YAuTe2 (space group R-3m, no. 166) by r2SCAN+rVV10 => volume per atom 36.6 Å³/atom
GaAs grown at 875 °C (anion share 0.5) with Zn at a doping level of 10^19.3 cm⁻³ by r2SCAN => log10 of the hole concentration in cm⁻³ 19.30, EA − EV 0.0222 eV, log₁₀(compensating charge density/cm⁻³) 13.22, dopant supersaturation -0.718 eV
Yb2RuH6 (space group Fm-3m, no. 225) by r2SCAN+rVV10 => D_calc 8.46 g/cc, energy relative to competing phases -155 meV/atom, E_coh 3.50 eV/atom, Fermi-level density of states 0.35 per eV per atom; vs measured: density = 7.68 g/cm³ (H6RuSr2 type)
rhombohedral LaAlO3 (space group R-3c), (11-20) surface, against: InP by r²SCAN => ionization energy calculated with the slab's functional 6.76 eV, EA (slab functional) 2.38 eV
Na4ZnO3 (space group C2/m, no. 12) by HSE06 => computed Eg 3.07 eV
NaCaAs (space group Pnma) by HSE06 => computed Eg 1.85 eV
KAlF4 (space group P4/mbm, no. 127) by r²SCAN => volume per atom 13.0 Å³/atom; vs measured: volume = 13.06 Å³/atom (diffraction)
CaRh2B2(111) slab (space group Fddd, no. 70) by r²SCAN => work function Φ 3.30 eV
Rb2CaHf11N16 (space group P2/m) by r²SCAN => formation energy from the elements -1.65 eV/atom
GdPt2In (space group P63/mmc) by r²SCAN => formation energy from the elements -1.03 eV/atom
NV⁻ center in diamond by r2SCAN energies of spin-polarised determinants => energy of the S = 0 state relative to the S = 1 state 0.29 eV
CsLaSeS (space group P3m1, no. 156) by r2SCAN+rVV10 => magnetic moment 0.00 μ_B/atom